DFT results

With r2SCAN+rVV10, we obtain for Sc₂BiSe (P6₃/mmc) a bulk modulus B_0 of 76 GPa.
Calculations on TiGaGe (Cmcm) with r2SCAN+rVV10 yield a bulk modulus B_0 of 120 GPa.
With DFT-r2SCAN, we obtain for Hf₃ZrN (Pm) a ρ_ph(300 K) along the best-conducting direction (r2SCAN) of 34.46 uOhm cm, a resistivity anisotropy ρ_max/ρ_min (r2SCAN) of 4.28, a r2SCAN electron-phonon resistivity at 77 K in the Ziman approximation of 7.93 uOhm cm, a temperature coefficient of the phonon-limited resistivity at 300 K in r2SCAN of 0.368 % per K, a Drude scattering time τ at 300 K of 16.98 fs and a plasma energy ħω_p (r2SCAN) of 2.38 eV.
With DFT-r2SCAN, we obtain for the (100) perovskite SrVO₃ surface a surface energy of 1.26 J m-2.
Calculations on Mg₂Ga₂Se₅ (P3̄m1) with DD-r2SCANH with spin-orbit coupling yield a DD-r²SCANH direct–fundamental gap difference E_g,dir − E_g of 0.00 eV.
With r2SCAN+rVV10, we obtain for InGaS₃ (Cmc2₁) a density ρ of 4.18 g/cm³, an energy relative to competing phases of -9 meV/atom and an E_coh per atom of 3.78 eV per atom.
Calculations on Sc₃SiTe₂ (C2/m) with r2SCAN+rVV10 yield a magnetic moment of 0.00 μB per atom.
Calculations on arsenic(V) sulfide (Fdd2) with DFT-r2SCAN yield a shear modulus μ of 5 GPa and a Young's modulus of 12 GPa.
With DFT (r2SCAN+U), we obtain for BaSrCu2O4 (P4/mmm) (start: r²SCAN+U) an E_g (r2SCAN+U starting point of G0W0) of 1.08 eV.
With DFT-HSE06, we obtain for Na₂BaGeTe₄ (I4̄2m) a magnetic moment of 0.00 μB per atom.
With DFT-r2SCAN, we obtain for Hf2TiN (P63/mmc) a formation energy from the elements of -0.94 eV per atom.
Calculations on MgCd₃Se₄ (I4̄2m) with AMSET without the carriers' screening of phonons (r2SCAN's bands fitted to HSE06's, with spin-orbit coupling) yield a relative contribution of polar optical phonons to electron scattering in the pure crystal at 600 K of 96 %, a ratio of the maximum n-type power factor along the best axis to the worst-axis power factor at the same carrier concentration (AMSET, 600 K) of 1.0, an AMSET-calculated best-axis power factor (PF) at 600 K, maximized over electron concentration of 3.6 μW/(cm K²), an electrical conductivity σ calculated with AMSET for 10¹⁹ cm⁻³ electron doping at 600 K of 128 S/cm and an AMSET carrier mobility at an n-type doping level of 10¹⁹ cm⁻³ and T = 600 K of 80 cm²/Vs.
With Boltzmann equation in the hybrid HSE06, we obtain for Al₂SnO₄F₂ (Pnma) (temperature: 300) a direction-averaged lattice thermal conductivity κ_lat at 300 K from the HSE06 phonon BTE of 8.64 W/(m K), a HSE06-BTE phonon thermal conductivity at 300 K, minimised over all directions of 8.34 W/(m K), a κ_ph anisotropy ratio (max/min, 300 K, HSE06-BTE) of 1.10, a mean frequency-normalised phonon linewidth at 300 K from HSE06 Boltzmann transport of 1.19 % and a wave-like tunneling fraction of κ_L at 300 K from the Boltzmann transport equation with HSE06 of 6.27 %.
With DFT-r2SCAN, we obtain for Co₂CuGe₂ (Pnma) a bulk modulus B_0 of 144 GPa.
Calculations on calcium sulphide (F4̄3m) (temperature: 300) with Boltzmann equation in PET-MAD, on a structure that the potential relaxed and DFT didn't yield a MLIP-BTE fraction of phonon thermal conductivity arising from intermode tunneling at 300 K of 0.65 %, a four-phonon scattering fraction for heat-carrying phonons at 300 K (BTE, MLIP) of 9.7 %, a Λ_50 at 300 K (phonon BTE, MLIP) of 41.4 nm, an aa component of the lattice thermal conductivity tensor at 300 K (phonon Boltzmann equation, ML interatomic potential) of 22.18 W/(m K), a lattice thermal conductivity along the b axis at 300 K from the Boltzmann transport equation with a machine-learning potential of 22.18 W/(m K) and a lattice thermal conductivity along the c axis at 300 K (BTE, MLIP) of 22.18 W/(m K).
With DFT-r2SCAN, we obtain for the (100) Zr₃Ge₂ surface (P4/mbm) a work function Φ of 3.62 eV.
In experiments on Ca3SnO (Pm-3m), the thermal conductivity is 1.7 W/(m K) (polycrystal, doped, 290 K, four-contact measurement). With Boltzmann equation in r2SCAN, we obtain for antiperovskite Ca₃SnO (Pm3̄m) an off-diagonal share of the lattice thermal conductivity at 300 K from r2SCAN Boltzmann transport of 3.76 %, a max-to-min anisotropy ratio of the phonon thermal conductivity at 300 K from r²SCAN BTE calculations of 1.00, a lowest principal lattice thermal conductivity at 300 K from the phonon Boltzmann equation with r2SCAN force constants of 6.98 W/(m K), a mean phonon Γ/ω at 300 K (r2SCAN BTE) of 1.46 %, a direction-averaged lattice contribution to the thermal conductivity at 300 K from Boltzmann transport theory at the r2SCAN level of 6.98 W/(m K) and a r2SCAN orientationally averaged lattice thermal conductivity κ_lat for 50 nm grains at 300 K of 4.6 W/(m K).
Calculations on MgHgCd₂S₄ (I4̄2m) with DFT-r2SCAN yield a max. principal κ_L (300 K, BTE, r2SCAN) of 2.50 W/(m K).
Calculations on the (100) surface of Cu3AsSe2S2 (Pmn21) with DFT-r2SCAN yield a surface energy of 0.30 J m-2.
Calculations on Ba₃Sc₂O₅I₂ (I4/mmm) with HSE06, with r2SCAN's spin-orbit correction yield a theoretical photodiode E_g of 4.40 eV.
With DFT-r2SCAN, we obtain for the (131) Co₂Be₃ surface (Cmcm) a work function Φ of 4.89 eV.
With DFT-r2SCAN, we obtain for ZrNi₄In (F4̄3m) (remark: the magnetic order is undecided) a magnetic moment of 0.04 μB per atom.
Calculations on gallium vanadate (Cmcm) with DFT-HSE06 yield a 300 K lattice thermal conductivity (LTC) along a from the Peierls–Boltzmann equation using HSE06 of 13.83 W/(m K), a lattice thermal conductivity along the b axis at 300 K from the Boltzmann transport equation with HSE06 of 10.52 W/(m K), a lattice thermal conductivity along the c axis at 300 K (BTE, HSE06) of 9.06 W/(m K), a phonon MFP at 50% of cumulative κ_L at 300 K from the HSE06 Boltzmann transport equation of 45.2 nm, a mean phonon thermal conductivity κ_ph at 300 K for isotopically pure material (Boltzmann transport, HSE06) of 11.19 W/(m K) and a HSE06-BTE ratio of four-phonon to total scattering for heat-conducting modes at T = 300 K of 3.9 %.
With Boltzmann equation in r2SCAN, with Cd's mass set to 76.7, we obtain for CdSnAsP (I2₁2₁2₁) (temperature: 300, mass of: Cd, mass: 76.7) a r2SCAN Boltzmann-transport lattice thermal conductivity κ_lat at 300 K, averaged over x, y and z, with the mass of one element artificially changed of 13.22 W/(m K), a largest principal value of the r2SCAN BTE lattice thermal conductivity tensor at 300 K with the mass of one element artificially altered of 13.83 W/(m K), a smallest principal component of the lattice thermal conductivity tensor at 300 K from the Boltzmann transport equation with r²SCAN and a modified mass for one element of 12.65 W/(m K), a κ_lat anisotropy ratio (max/min) at 300 K from the r2SCAN phonon BTE with mass substitution on a single element of 1.09, an isotopically pure average lattice thermal conductivity at 300 K (r2SCAN, BTE, one element's mass changed) of 13.44 W/(m K) and a mean phonon Γ/ω at 300 K (r2SCAN BTE, atomic mass of one species altered) of 1.28 %.